Calculated properties

| Crystal | Symmetry | Case | observed | Theory | Result |
|---|---|---|---|---|---|
| niobium phosphide NbP | I41md, No. 109 | - | C11 = 350 GPa (tetragonal non-centrosymmetric, single crystal, 77 K, ultrasound pulse-echo), C33 = 280 GPa (tetragonal, 1.8 K, ultrasound pulse-echo with density) | PBEsol | Voigt–Reuss–Hill shear modulus 117.1 GPa; isotropic Young's modulus in the Voigt–Reuss–Hill (VRH) scheme 294.7 GPa; stiffness matrix element C11 350.2 GPa; stiffness matrix element C12 166.3 GPa; stiffness matrix element C13 133.8 GPa; stiffness matrix element C33 280.9 GPa |
| Ge7Sn | Cm, No. 8 | - | - | GFN1-xTB (tight binding) | Voigt–Reuss–Hill shear modulus 29.14 GPa; isotropic Young's modulus in the Voigt–Reuss–Hill (VRH) scheme 76.47 GPa; Hill-averaged Poisson ratio 0.312; theoretical Vickers hardness (H_v, empirical model) 4.400 GPa; longitudinal acoustic velocity (polycrystalline average) 4.544 km/s; aggregate shear-wave velocity V_S 2.374 km/s |
| silver cobalt manganese oxide Ag2CoMnO4 | I-4m2, No. 119 | - | - | PET-OMat-S (machine-learned potential) | Voigt–Reuss–Hill shear modulus 32.42 GPa; isotropic Young's modulus in the Voigt–Reuss–Hill (VRH) scheme 89.82 GPa; stiffness matrix element C11 182.4 GPa; stiffness matrix element C12 140.4 GPa; stiffness matrix element C13 90.94 GPa; stiffness matrix element C33 175.1 GPa |
| intermetallic Pt2NiAg2Cu7 | Pmm2, No. 25 | - | - | EAM (force field) | Voigt–Reuss–Hill shear modulus 37.11 GPa; isotropic Young's modulus in the Voigt–Reuss–Hill (VRH) scheme 101.0 GPa; Hill-averaged Poisson ratio 0.361; longitudinal acoustic velocity (polycrystalline average) 3.783 km/s; aggregate shear-wave velocity V_S 1.766 km/s; θ_D from elastic constants 252.4 K |
| SiTiN2 | R-3m, No. 166 | - | - | SevenNet-l3i5 (machine-learned potential) | Voigt–Reuss–Hill shear modulus 215.9 GPa; isotropic Young's modulus in the Voigt–Reuss–Hill (VRH) scheme 526.9 GPa; stiffness matrix element C11 584.2 GPa; stiffness matrix element C12 122.9 GPa; stiffness matrix element C13 136.8 GPa; stiffness matrix element C33 926.1 GPa |
| Ga5P3As2 | Imm2, No. 44 | fixed In5P3As2 cell | - | GFN1-xTB (tight binding) | Voigt–Reuss–Hill shear modulus 25.88 GPa; isotropic Young's modulus in the Voigt–Reuss–Hill (VRH) scheme 59.24 GPa; Hill-averaged Poisson ratio 0.144; longitudinal acoustic velocity (polycrystalline average) 4.147 km/s; aggregate shear-wave velocity V_S 2.674 km/s; θ_D from elastic constants 290.8 K |
| indium aluminum phosphide InAl2P3 | P3m1, No. 156 | - | - | GFN1-xTB (tight binding) | Voigt–Reuss–Hill shear modulus 30.71 GPa; isotropic Young's modulus in the Voigt–Reuss–Hill (VRH) scheme 80.29 GPa; stiffness matrix element C11 113.5 GPa; stiffness matrix element C12 49.55 GPa; stiffness matrix element C13 42.40 GPa; stiffness matrix element C33 129.7 GPa |
| strontium aluminum zirconium oxide SrAl2ZrO6 | P-3m1, No. 164 | - | - | MACE-MPA-0 (machine-learned potential) | Voigt–Reuss–Hill shear modulus 50.87 GPa; isotropic Young's modulus in the Voigt–Reuss–Hill (VRH) scheme 137.0 GPa; stiffness matrix element C11 174.2 GPa; stiffness matrix element C12 119.2 GPa; stiffness matrix element C13 126.9 GPa; stiffness matrix element C33 286.3 GPa |